rhombohedral ZnBa₂TeO₆ in R3̄m | DD-r²SCANH | computed smallest valence-to-conduction band gap at the same k-point: 5.060 eV
BaNiCl6 in R-3m, at 4 GPa | M06-SX | computed smallest valence-to-conduction band gap at the same k-point: 1.304 eV | median of the energy distribution of optical transitions: 3.360 eV
triclinic AuAg₃C₄N₄S₄ in P1 | sX-LDA | computed smallest valence-to-conduction band gap at the same k-point: 3.539 eV
chalcopyrite ZnGeAs₂, uniaxial [100] strain of +0.8% | r²SCAN0 | computed smallest valence-to-conduction band gap at the same k-point: 1.774 eV; vs observed: unstrained ZnGeAs2 (I-42d): band gap 1.15 eV
triclinic Al₂SbAsS₆Se₂ in P1 | r²SCAN+D3(BJ) | computed smallest valence-to-conduction band gap at the same k-point: 1.965 eV
trigonal ZnMgS₂ in P3m1 | DFT (PBEsol) | computed smallest valence-to-conduction band gap at the same k-point: 2.386 eV
monoclinic PtI₂Br in C2/c, +2% biaxial (001) strain at constant perpendicular cell length | DFT (r2SCAN) | computed smallest valence-to-conduction band gap at the same k-point: 0.357 eV
rhombohedral SrPb₄Te₅ in R3̄m, biaxial ε∥ = +0.8%, (0001) plane | hybrid DFT (HSE06) | computed smallest valence-to-conduction band gap at the same k-point: 1.467 eV
trigonal LuLaO₃ in P3m1 | optB88-vdW | computed smallest valence-to-conduction band gap at the same k-point: 4.502 eV; vs observed: LuLaO3 (Pnma): optical gap 5.6 eV (at an unstated temperature, on a single crystal)
orthorhombic TaAgLi₂Se₂S₂ in Fmm2 | evGW@r²SCAN | computed smallest valence-to-conduction band gap at the same k-point: 3.703 eV
Hf2Pd2GaBi in P-4m2 | GW (G0W0@HSE06) | computed smallest valence-to-conduction band gap at the same k-point: 0.561 eV
BaAg2SnSe3Te in P1, -2% biaxial strain in the (001) plane | MS2 | computed smallest valence-to-conduction band gap at the same k-point: 0.389 eV
orthorhombic ZrSnO₃ in Amm2, biaxial ε∥ = -0.5%, (010) plane | DFT (r2SCAN) | computed smallest valence-to-conduction band gap at the same k-point: 2.836 eV
trigonal Mo₂W₂SSe₇ in P3m1, +1.5% biaxial (0001) strain at constant perpendicular cell length | r²SCAN+rVV10 | computed smallest valence-to-conduction band gap at the same k-point: 0.641 eV
monoclinic Cd₄HgSeTe₄ in Cm, external pressure of 4.5 GPa | B1WC | computed smallest valence-to-conduction band gap at the same k-point: 1.186 eV
triclinic IBr₃ in P1̄ | DFT (r2SCAN) | computed smallest valence-to-conduction band gap at the same k-point: 1.616 eV
trigonal Sn₃Pb₃SSe₅ in P3m1 | M06-SX | computed smallest valence-to-conduction band gap at the same k-point: 0.443 eV
monoclinic InZnLiSe₃ in Cm | hybrid DFT (HSE06) | computed smallest valence-to-conduction band gap at the same k-point: 2.333 eV
BaZrN2 in I-42d | OFR2 | computed smallest valence-to-conduction band gap at the same k-point: 2.375 eV; vs observed: BaZrN2 (P4/nmm): smallest direct gap 1.99 eV (298 K, diffuse reflectance)
tetragonal AlGaCu₂S₄ in I4̄ | LC-ωPBE | computed smallest valence-to-conduction band gap at the same k-point: 7.603 eV
monoclinic C₇H₄BrNS in P2₁, external pressure of 3 GPa | HSE06+D3 | computed smallest valence-to-conduction band gap at the same k-point: 3.096 eV | directionally averaged hole effective mass (harmonic mean): 2.151 m_0
trigonal Cd₃Pb₃SSe₅ in P3m1 | HSE12s | computed smallest valence-to-conduction band gap at the same k-point: 1.973 eV
tetragonal GaAl₄As₅ in I4̄ | DFT (r2SCAN) | computed smallest valence-to-conduction band gap at the same k-point: 2.281 eV
trigonal InWO₄ in P3̄m1 | DFT (r2SCAN) | computed smallest valence-to-conduction band gap at the same k-point: 4.000 eV
rhombohedral B₅AlN₄P₂ in R3 | hybrid DFT (HSE06) | computed smallest valence-to-conduction band gap at the same k-point: 3.567 eV | directionally averaged hole effective mass (harmonic mean): 0.774 m_0
triclinic C₁₂H₁₀Cl₂HgN₂O₄ in P1̄, biaxial ε∥ = -4.5%, (001) plane | HSE06+D3 | computed smallest valence-to-conduction band gap at the same k-point: 3.701 eV
triclinic C₆H₁₆Al₂Cl₄N₂ in P1̄, uniaxial [010] strain of -1% | HSE06+D3 | computed smallest valence-to-conduction band gap at the same k-point: 7.235 eV
β′-MoO₃ | DFT (r2SCAN) | computed smallest valence-to-conduction band gap at the same k-point: 1.886 eV; vs observed: MoO3 (orthorhombic alpha-MoO3, Pnma): smallest direct gap 3.2 eV (nanostructure, diffuse reflectance spectroscopy)
ScPS4 in P-1, -0.75% biaxial strain in the (001) plane | HSE06+D3(BJ) | computed smallest valence-to-conduction band gap at the same k-point: 2.916 eV
orthorhombic TiHfGe₂O₈ in Imm2, biaxial ε∥ = +1.5%, (001) plane | DFT (LDA) | computed smallest valence-to-conduction band gap at the same k-point: 1.561 eV
orthorhombic Nb₆SrO₁₆ in Amm2 | DFT (r2SCAN) | computed smallest valence-to-conduction band gap at the same k-point: 2.871 eV
SrO2 in I4/mmm, +1% uniaxial strain along [100] | hybrid DFT (HSE06) | computed smallest valence-to-conduction band gap at the same k-point: 4.542 eV | total energy per atom referenced to zero strain: 0.679 meV atom⁻¹ | uniaxial tensile stress (negative in compression): 1.489 GPa